With HISS, we obtain for the (001) surface of Ag2Te3 [Immm] (5.0 Å film) a theoretical band gap of 0.00 eV.
With rev-vdW-DF2, we obtain for SnGeS3 [P2_1/c] a theoretical band gap of 1.28 eV. In the lab, it shows a band gap of 2.23 eV.
With HISS, we obtain for PdFeYSi2(100) [I-4m2] (d_slab = 9.9 Å) a theoretical band gap of 0.00 eV.
With hybrid DFT (HSE06), we obtain for CdKRbO2(110) [I4mm] (d_slab = 11.3 Å) a theoretical band gap of 3.02 eV.
Calculations on InCuAg3(100) [Pnma] (d_slab = 13.9 Å) with r²SCAN+D3(BJ)-ATM yield a theoretical band gap of 0.00 eV.
Calculations on InNiPdY [F-43m] with r²SCAN+rVV10 yield a theoretical band gap of 0.00 eV.
With hybrid DFT (HSE06), we obtain for silver antimony disulfide(100) [P4mm] (d_slab = 5.5 Å) a theoretical band gap of 1.84 eV. Experimentally, bulk AgSbS2 (phase not stated) has a band gap of 1.73 eV.
Calculations on Al2La2Ge(100) [Cmcm] (d_slab = 8.2 Å) with r²SCAN+SOC yield a theoretical band gap of 0.00 eV.
With hybrid DFT (HSE06), we obtain for rutile molybdenum(IV) oxide(110) [P4_2/mnm] (d_slab = 6.5 Å) a theoretical band gap of 0.00 eV.
Calculations on SbSeCl [P63mc] with evGW0@r²SCAN yield a theoretical band gap of 1.72 eV.
With hybrid DFT (HSE06), we obtain for Sn6Au3NiPd2(100) [C2/m] (d_slab = 10.8 Å) a theoretical band gap of 0.00 eV.
With SG4, we obtain for Ru2Y4Mg3(110) [P2/m] (d_slab = 6.8 Å) a theoretical band gap of 0.00 eV.
With hybrid DFT (HSE06), we obtain for the (100) surface of CaRuP [P4/nmm] (12.1 Å film) a theoretical band gap of 0.00 eV.
With SOGGA, we obtain for the (11-20) surface of Sr6Pt2Au [P-31m] (14.8 Å film) a theoretical band gap of 0.00 eV.
Calculations on WSn3Se8 [P-3m1] with hybrid DFT (HSE06) yield a theoretical band gap of 0.00 eV.
With DFT (PBEsol), we obtain for Sn2Pd3Sc2(11-20) [R3m] (d_slab = 11.3 Å) a theoretical band gap of 0.00 eV.